Calculated properties

[GGA-PBEsol] CaGa2Bi2O7 (R32): volume = 16.1 Å3/atom
[r²SCAN] Sr4YSc7O16 (Pm): volume = 12.7 Å3/atom
[rigid-ion Morse (force field)] TiSi3O8 (P2/m): volume = 8.8 Å3/atom
[MACE-MPA-0 (machine-learned potential)] ordered Cd0.5Hg0.5C2N2Se2 (I-4): volume = 25.6 Å3/atom [lab value: volume 21.87 Å³/atom (291 K, diffraction)]
[r²SCAN] PtAuAgIn (P4_2/mmc): volume = 17.4 Å3/atom
[PET-MAD-S 1.6 (machine-learned potential)] Rb2SeCl6 (Fm-3m): volume = 28.4 Å3/atom [lab value: volume 27.59 Å³/atom (diffraction)]
[HSE] MoTaW4 (Cmmm): volume = 16.1 Å3/atom
[HSE] Ga5Al3N6As2 (P3m1): volume = 13.4 Å3/atom